Rh3CuZn4 (space group I4/mmm)
functional: RPBE
energy of hydrogen adsorption with the revised Perdew–Burke–Ernzerhof (RPBE) functional: -0.33 eV
RPBE-calculated adsorption energy E_ads for CH3: 1.03 eV
E_ads(H) − E_ads(CH3) (RPBE): -1.36 eV

Ca16NiSi7O32 (space group P1), (11-1) surface
functional: r2SCAN
surface formation energy: 1.05 J/m2

GaZr4N3 (space group P63/mmc), dilute Cr solute
functional: PBEsol
Cr solution enthalpy: 1.73 eV
enthalpy of solution of Cr at saturation: 1.73 eV
relaxation volume of the Cr solute: -6.9 Å3

Tb5Zn4Tl (space group P4/mmm)
functional: r2SCAN
modulus of elasticity in shear: 36 GPa
Young's modulus: 90 GPa

BaSn3O4 (space group P-62c)
functional: DD-RSH-CAM with spin-orbit coupling
computed energy band gap: 2.96 eV

La5C2Cl9 (space group P-1)
functional: r2SCAN
magnetic moment per atom: 0.00 Bohr magnetons per atom

La4SiTe3 (space group I4/mmm)
functional: r2SCAN+rVV10
computed energy band gap: 0.00 eV

K2Cd3GeP4 (space group P-3m1), (0001) surface
functional: r2SCAN
surface formation energy: 0.45 J/m2

CdZn3Se4 (space group P-43m)
functional: HSE06 with spin-orbit coupling where it matters, at 300 K
HSE06 hole DOS mass: 1.10 m₀

Pd2S3 (space group Pmmn)
functional: r2SCAN+rVV10
heat of formation: -0.31 eV per atom

Zn2Mo3O8 (space group P63mc), ion: Cu, by: interstitial, directions: 1
functional: r2SCAN (on a learned potential's structures, which DFT didn't relax again where its forces were small, with any size correction from that potential's own relaxations)
remark: here with no correction for the supercell's size
Em (Cu_i, lowest-barrier path): 0.595 eV

ScHf5N4 (space group C2/m), dilute Ni solute
functional: r2SCAN
Ni solution enthalpy: 1.50 eV
enthalpy of solution of Ni at saturation: 2.70 eV
relaxation volume of the Ni solute: 12.1 Å3

CrVMoO7 (space group P-1)
functional: r2SCAN+U
volume per atom: 14.0 Å³ per atom
experiment: volume = 13.91 Å³/atom (153 K, diffraction)

Ta2Ge (space group I4/mmm), (110) surface
functional: the study of adsorption in HSE06+D4 (starting from r2SCAN's structures)
adsorption energy ΔE_O calculated with HSE06+D4: -2.206 eV

Co3CuGa4 (space group Pmmm), (001) surface
functional: r2SCAN
O adsorption energy (r2SCAN): -0.05 eV

Sr2La2O5 (space group Cmce)
functional: HSE06
heat of formation: -3.10 eV per atom

CoGa2Se4 (space group P-3m1)
functional: r2SCAN+rVV10
remark: the magnetic order is undecided
largest atomic magnetic moment: 1.14 μB
saturation magnetisation μ_0M_s: 0.08 T
Fermi-level spin polarization magnitude: 100 %
FM stabilisation energy against the most favourable competing order: 0.0 meV per magnetic atom

scheelite-type silver pertechnetate (space group I41/a)
functional: an optimally tuned hybrid with spin-orbit coupling
computed energy band gap: 3.44 eV

Cu2HgSnTe3S (space group Cm), (010) surface
functional: RPBE
remark: on the CuTe2 side of (010), next to Cu and Te
dissociative adsorption barrier of gas-phase H2 (RPBE): 1.03 eV
transition-state energy ETS for dissociative adsorption of H2 with the RPBE functional: 1.03 eV
final-state energy EFS for H2 dissociation (adjacent fragments, RPBE): 0.69 eV

strontium cerate (space group R-3)
functional: r2SCAN
volume per atom: 16.8 Å³ per atom

ordered Sc0.5Al0.5N (space group Pmc21), (110) surface
functional: r2SCAN+rVV10
electron affinity (semilocal DFT): 1.22 eV
ionization energy (IE) calculated with a semilocal XC functional: 4.61 eV

LaNi2As2 (space group P4/nmm)
functional: r2SCAN
density ρ: 7.93 g/cm³
decomposition energy ΔEd (compound minus competing phases): 10 meV/atom
E_coh per atom: 4.71 eV per atom
DOS at EF: 0.38 per eV per atom

Cu20O8(AsO4)7(SeO4) (space group P1)
functional: r2SCAN+U
modulus of elasticity in shear: 41 GPa
Young's modulus: 106 GPa

ThP (space group Fm-3m)
functional: r2SCAN
heat of formation: -1.74 eV per atom
experiment: formation enthalpy = -83.2 kcal/mol, or -1.8 eV/atom (single crystal, 298 K)

RaAlF5 (space group P212121)
functional: HSE06
computed energy band gap: 9.43 eV

tetragonal cadmium diphosphide
functional: revTPSS
density ρ: 4.12 g/cm³
experiment: CdP2 (tetragonal): density = 4.19 g/cm³

β-Ga2O3 (space group C2/m), pH: 7
functional: a Pourbaix diagram (r2SCAN, with tabulated energies of ions and oxides)
ΔG_pbx (pH 7, 1.23 V): 0.00 eV per atom
dissolved plus gaseous atom fraction on an O- and H-free basis (pH = 7, E = 1.23 V): 0.00 %
V(O-containing solid products)/V(parent) at pH 7, E = 1.23 V: 0.0

Be15GaSn16P32 (space group P-4), (121) surface
functional: r2SCAN
surface formation energy: 0.97 J/m2

lead(II) arsenate (space group P21/c)
functional: r2SCAN
B0: 48 GPa

SrO3 (space group Aea2)
functional: r2SCAN
density ρ: 3.95 g/cm³
decomposition energy ΔEd (compound minus competing phases): 71 meV/atom
E_coh per atom: 4.09 eV per atom

Ta4W5 (space group I4/mmm), (211) surface
functional: r2SCAN
surface formation energy: 3.42 J/m2

Nb5Ga2Sb (space group I4/mcm), (101) surface
functional: r2SCAN
surface formation energy: 2.31 J/m2